{"compound": "CTe2", "space_group": "P4_2/mnm, no. 136", "system": "2 GPa", "method": "LDA+SOC", "remark": "doubtful: the gap is so narrow that the bands may be inverted", "me* [mₑ]": 0.45}
{"compound": "C6H12Cl2HgN4S3", "space_group": "P-1, no. 2", "method": "r2SCAN+D3(BJ)", "formation energy from the elements [eV per atom]": -0.22}
{"compound": "CaAuP", "space_group": "P63/mmc", "expt.": "volume = 20.47 Å³/atom (diffraction)", "method": "TM", "V/N [Å3/atom]": 20.3}
{"compound": "BiCdPSr2", "space_group": "Cmc2_1, no. 36", "method": "HSE06", "calculated electronic band gap [eV]": 0.84}
{"compound": "AgCdAlTe3", "space_group": "Cm", "system": "+1.6% biaxial strain in the (001) plane", "method": "MS0", "me* [mₑ]": 0.11}
{"compound": "C4H8N10O8", "space_group": "P-1, no. 2", "system": "-1.6% equibiaxial strain in (010)", "method": "LDA", "remark": "doubtful", "me* [mₑ]": 4.61}
{"compound": "Co2Fe2Ni2Pt", "space_group": "C2/m, no. 12", "system": "at the lattice parameters of Fe2PtPd2Ni2", "method": "PBEsol", "⟨dNN⟩ [Å]": 2.498, "Co-site bond length averaged over the 12 nearest neighbours [Å]": 2.616}
{"compound": "Be2Hg2MgTe5", "space_group": "I-4m2, no. 119", "method": "PET-OMat-S (machine-learned potential)", "formation energy from the elements [eV per atom]": -0.33}
{"compound": "LaMg2O6Ta", "space_group": "R-3, no. 148", "system": "5 GPa", "method": "HSE06+BSE", "remark": "doubtful", "Eb^exc of the direct-exciton ground state [eV]": 1.008, "spectral position of the lowest-energy bright exciton [eV]": 5.124, "onset energy of strong light absorption (abs. coeff. 10/μm) [eV]": 4.970, "reflectance at 589 nm [%]": 12.64, "refractive index at 589 nm": 2.103}
{"compound": "Ba3Cu6Ge2Si", "space_group": "C2/m, no. 12", "system": "C2/m ordering, 56% unlike pairs", "method": "HSE06", "remark": "doubtful: it includes the strain energy of another functional's geometry", "formation energy from the elements [eV per atom]": -0.29}
{"compound": "hexagonal CdSe", "system": "uniaxial [1-100] strain of -2.4%", "expt.": "unstrained CdSe (P63mc): hole mass = 0.6 m_e (density-of-states)", "method": "mBJ", "hole effective mass mh* harmonically averaged over directions [mₑ]": 0.480}
{"compound": "V4ZnAlC2", "space_group": "P-6m2", "system": "+1% uniaxial strain along [1-100]", "method": "r²SCAN", "density of states N(E) averaged over approximately EF ± 0.2 eV [states/eV per atom]": 0.588, "energy relative to the unstrained structure [meV atom⁻¹]": 1.051, "uniaxial stress (tension positive) [GPa]": 2.992}
{"compound": "BrIMg", "space_group": "P6_3mc, no. 186", "system": "4 GPa", "method": "rev-vdW-DF2", "density [g/cm³]": 4.805, "⟨dNN⟩ [Å]": 2.719, "Mg-site bond length averaged over the 6 nearest neighbours [Å]": 2.746}
{"compound": "CoGe4Pt3Zr4", "space_group": "Pm, no. 6", "method": "SCAN", "remark": "doubtful: it includes the strain energy of another functional's geometry", "formation energy from the elements [eV per atom]": -1.11}
{"compound": "C2N4Si", "space_group": "Pn-3m, no. 224", "method": "HSE06", "lattice constant a [Å]": 6.636, "density [g/cm³]": 1.229, "⟨dNN⟩ [Å]": 1.267, "shortest C nearest-neighbour distance [Å]": 1.199, "largest C–ligand distance in the first coordination shell [Å]": 1.199}
{"compound": "Zr2Ru6C", "space_group": "Fm-3m", "method": "mBEEF", "formation energy from the elements [eV per atom]": -0.35}
{"compound": "Mo2Se8TaW", "space_group": "P-6m2, no. 187", "system": "-1.5% equibiaxial strain in (0001)", "method": "r2SCAN+rVV10", "lattice constant a [Å]": 3.297, "lattice constant c [Å]": 26.29, "density [g/cm³]": 7.974, "⟨dNN⟩ [Å]": 2.538, "shortest Mo nearest-neighbour distance [Å]": 2.528, "largest Mo–ligand distance in the first coordination shell [Å]": 2.528}
{"compound": "Ba3Ag2Bi4", "space_group": "C2/m", "system": "on the lattice of Ba3Ag2Sb4", "method": "HISS", "remark": "doubtful: a control may not isolate what it is meant to, or may not be quite as described", "density of states N(E) averaged over approximately EF ± 0.2 eV [states/eV per atom]": 0.119}
{"compound": "PbHg3Te4", "space_group": "I-42m", "method": "LDA", "remark": "doubtful: the gap is so narrow that the bands may be inverted", "hole effective mass mh* harmonically averaged over directions [mₑ]": 0.637}
{"compound": "Ag4BaSn", "space_group": "F-43m, no. 216", "method": "PET-OMat-S (machine-learned potential)", "V/N [Å3/atom]": 23.5}
{"compound": "AuNi2", "space_group": "P-3m1, no. 164", "system": "at the lattice parameters of Rh2Au", "method": "AM05", "density of states N(E) averaged over approximately EF ± 0.2 eV [states/eV per atom]": 1.766, "average electron speed at the Fermi level [10⁵ m/s]": 2.007, "electron spin polarization in an energy window around EF [%]": -78.84, "highest spin magnetic moment among all atomic sites [Bohr magnetons]": 0.766}
{"compound": "AsMo2Ni", "space_group": "P2_1/m, no. 11", "method": "PBEsol+DMFT", "largest screened d-shell local moment in the paramagnetic phase [Bohr magnetons]": 0.162, "largest instantaneous d-shell moment m_inst [Bohr magnetons]": 1.785, "quasiparticle mass enhancement": 1.173}
{"compound": "C13H11Br2N2Sb", "space_group": "Cm, no. 8", "system": "+1.6% equibiaxial strain in (001)", "method": "r²SCAN", "remark": "doubtful", "hole effective mass mh* harmonically averaged over directions [mₑ]": 6.696}
{"compound": "Cl4H2Si2", "space_group": "P2_1/c, no. 14", "method": "TASK", "remark": "doubtful", "me* [mₑ]": 2.86}
{"compound": "α-O", "system": "starting from the C2/c structure", "method": "rVV10", "magnetic moment [μ_B/atom]": 1.00}
{"compound": "C15 HfNi2", "space_group": "Fd-3m, no. 227", "method": "LDA", "density of states N(E) averaged over approximately EF ± 0.2 eV [states/eV per atom]": 0.671}
{"compound": "InAl5As5Sb", "space_group": "Cm", "system": "+1.6% uniaxial strain along [010], other dimensions held", "method": "WC", "calculated smallest direct gap [eV]": 0.895}
{"compound": "Ru3Ir2Co2", "space_group": "R-3m", "method": "r²SCAN", "density of states N(E) averaged over approximately EF ± 0.2 eV [states/eV per atom]": 1.072, "electron spin polarization in an energy window around EF [%]": -16.79, "highest spin magnetic moment among all atomic sites [Bohr magnetons]": 1.967}
{"compound": "NiO3Sr", "space_group": "P6_3mc, no. 186", "method": "r²SCAN", "formation energy from the elements [eV per atom]": -1.96}
{"compound": "As2In2SSeZn2", "space_group": "Pm, no. 6", "system": "applied [100]–[010] shear of +3.38%", "method": "PBEsol", "remark": "doubtful: the gap is so narrow that the bands may be crossed or inverted", "calculated smallest direct gap [eV]": 0.128}
{"compound": "La2SiBr2", "space_group": "R-3m", "method": "rVV10", "elastic stiffness constant C33 [GPa]": 32.81, "elastic stiffness constant C44 [GPa]": 11.41, "ν (Hill average)": 0.273}
{"compound": "AgCdGaTe3", "space_group": "P1, no. 1", "system": "Cm ordering, 71% unlike pairs", "method": "PBEsol", "remark": "doubtful: it relaxed to a cell whose proportions differ from the given one's by over 8%", "calculated electronic band gap [eV]": 0.00}